θ-TaN (P6̄m2, hexagonal), under 9 GPa pressure; LDA; V/N: 10.2 Å^3/atom; vs experiment: TaN (P-6m2) at ambient pressure: volume = 10.78 Å³/atom (diffraction)
Ga6Se7 (P21/m); GGA-PBEsol; V/N: 21.2 Å^3/atom
Ru₄PbSi₃ (R3, rhombohedral); GGA-PBE; V/N: 15.0 Å^3/atom
WMoS₃Se (P3m1, trigonal), (0001)-plane biaxial strain: +1.6%; LDA; V/N: 18.0 Å^3/atom
Zn₂InAl₃O₈ (R3̄m, rhombohedral); PET-MAD-S 1.6 (machine-learned potential); V/N: 10.2 Å^3/atom
BiSb₃Se₄Te₂ (Pm, monoclinic), (001)-plane biaxial strain: -1.5%; MACE-MPA-0+D3(BJ) (machine-learned potential); V/N: 28.2 Å^3/atom
Al2NbC3 (Immm); PET-OMAD-S (machine-learned potential); V/N: 10.1 Å^3/atom
Zr₁₁VO₂₄ (Pmm2, orthorhombic), (001)-plane biaxial strain: +1%; GGA-PBE; V/N: 11.6 Å^3/atom
GeSiO4 (P21); GGA-PBEsol; V/N: 15.6 Å^3/atom
InAuO (Cmme, orthorhombic); GGA-PBEsol; V/N: 19.7 Å^3/atom
AsAl₂BN₄ (Cm, monoclinic), under 6 GPa pressure; GGA-PBEsol; V/N: 9.2 Å^3/atom
MoCo (Pm3̄m, cubic); LDA (remark: not the ground state); V/N: 12.6 Å^3/atom
willemite-II Si₃N₄, under 12 GPa pressure; TPSS; V/N: 9.3 Å^3/atom; vs experiment: Si3N4 (P63/m) at ambient pressure: volume = 10.40 Å³/atom (295 K, diffraction)
SnWO₅ (I4mm, tetragonal); PET-MAD-S 1.6 (machine-learned potential); V/N: 18.4 Å^3/atom
LiNbO3-type LiTaO₃, -0.5% strain applied along the [112̄0] axis; CHGNet 0.3.0 (machine-learned potential); V/N: 10.9 Å^3/atom; vs experiment: unstrained LiTaO3 (R3c): volume = 10.56 Å³/atom (diffraction)
Cd3ZnS3Se (Pm); GGA-PBEsol; V/N: 24.2 Å^3/atom
Na₄IrO₄ (I4/m, tetragonal), under 5 GPa pressure; GGA-PBEsol; V/N: 12.2 Å^3/atom
RuCoSi₄ (R3̄m, rhombohedral); GGA-PBE; V/N: 14.0 Å^3/atom
TaSbS5 (I4mm); GGA-PBE (remark: doubtful); V/N: 37.5 Å^3/atom
AlNi₂Cu₂ (R3̄m, rhombohedral); revPBE; V/N: 12.2 Å^3/atom
Zr₂CN (R3̄m, rhombohedral), (0001)-plane biaxial strain: +1%; r²SCAN; V/N: 12.8 Å^3/atom
MgCrVO₅ (C2/c, monoclinic); PBE+U; V/N: 11.4 Å^3/atom
SnGe₆Si (Cm, monoclinic), (001)-plane biaxial strain: -1.5%; GGA-PBEsol; V/N: 23.4 Å^3/atom
CsRbSnF₆ (P3m1, trigonal), (101̄0)-plane biaxial strain: +2%; LDA; V/N: 16.2 Å^3/atom
InGaSe₂ (I4cm, tetragonal); rev-vdW-DF2; V/N: 25.9 Å^3/atom
W₂Mo₂S₃Se₅ (Cm, monoclinic), (100)-plane biaxial strain: +2%; r2SCAN+D3(BJ); V/N: 20.1 Å^3/atom
KYHf₂O₆ (Amm2, orthorhombic); SevenNet-0 (machine-learned potential); V/N: 14.0 Å^3/atom
V₂CO (R3̄m, rhombohedral), under 1.5 GPa pressure; PET-OMat-S (machine-learned potential); V/N: 9.9 Å^3/atom
NaCl-type SnSb, -0.5% strain applied along the [001] axis; GGA-PBEsol; V/N: 28.1 Å^3/atom; vs experiment: unstrained SnSb (Fm-3m): volume = 28.79 Å³/atom (diffraction)
HfGeSiO6 (P2); SevenNet-l3i5 (machine-learned potential); V/N: 18.3 Å^3/atom
HfTiGe₂Si₂ (F222, orthorhombic), (001)-plane biaxial strain: +2.4%; GGA-PBEsol; V/N: 16.2 Å^3/atom
AuInSn₂ (P3̄m1, trigonal); PET-OMat-S (machine-learned potential); V/N: 28.5 Å^3/atom